DFT results

MnIrSi in Pnma
functional: r2SCAN, by a search for non-collinear orders
total magnetization from a noncollinear calculation: 0.00 μB per formula unit

yttrium(III) telluride in Fddd
functional: G0W0@r2SCAN (with r2SCAN's spin-orbit coupling added)
calculated Eg^dir (G0W0+SOC): 1.50 eV
calculated direct QP gap minus fundamental QP gap (G_0W_0, SOC included): 0.01 eV

MgHf4O9 in C2/m
functional: Boltzmann equation in r2SCAN
ratio of coherence conductivity κc to total lattice thermal conductivity κL at room temperature (BTE with the r2SCAN functional): 11.65 %
average phonon linewidth-to-frequency ratio at room temperature from the Boltzmann transport equation with r2SCAN: 2.65 %
isotropic average of the lattice thermal conductivity at room temperature at the r2SCAN level: 6.24 W/(m K)

Mo13O33 in C2
functional: HSE
maximum on-site magnetic moment: 0.47 μB
magnetic polarization J: 0.00 T

thortveitite (Sc2Si2O7) in C2/m
functional: HSE
calculated minimum direct band gap: 6.57 eV
crystal density: 3.39 g cm⁻³
energy above the lowest-energy combination of other phases: -26 meV/atom
measured: density = 3.39 g/cm³

TmTaB4 in P6/mmm
functional: r²SCAN
crystal density: 10.82 g cm⁻³
energy above the lowest-energy combination of other phases: -85 meV/atom
DOS(EF): 0.15 per eV per atom

Na2PtSe2 in Cmc2_1
functional: Boltzmann equation in r2SCAN+rVV10
ratio of coherence conductivity κc to total lattice thermal conductivity κL at room temperature (BTE with the r2SCAN functional): 7.00 %
r2SCAN Boltzmann-transport lattice thermal conductivity anisotropy (highest/lowest direction) at room temperature: 5.93
minimum principal component of κph(300 K) from the BTE at the r²SCAN level: 0.81 W/(m K)
average phonon linewidth-to-frequency ratio at room temperature from the Boltzmann transport equation with r2SCAN: 3.50 %
isotropically averaged lattice contribution to the thermal conductivity at room temperature (vdW-corrected r2SCAN): 2.2 W/(m K)

delafossite copper gallium oxide in R-3m
functional: r2SCANh
remark: without LO-TO splitting
highest optical phonon frequency at Γ: 741 cm-1
measured: highest zone-centre phonon = 729 cm⁻¹ (rhombohedral delafossite, Raman spectroscopy)

RaLaMn2O6 in P4/mmm
functional: r2SCAN+U
formation energy per atom: -2.71 eV atom⁻¹

RbNbTeO6(110) surface in Imma
functional: r²SCAN
E_surf: 1.09 J m-2

nickel niobate in Pbcn
functional: r2SCAN+U
remark: the magnetic order is undecided
maximum on-site magnetic moment: 1.70 μB
magnetic polarization J: 0.23 T
energy change from FM to the most stable non-FM ordering: 0.0 meV per magnetic atom

Cu2InAlSe3S in P1
functional: strained cells' stresses (r2SCAN)
longitudinal modulus CL as entered in AMSET: 106 GPa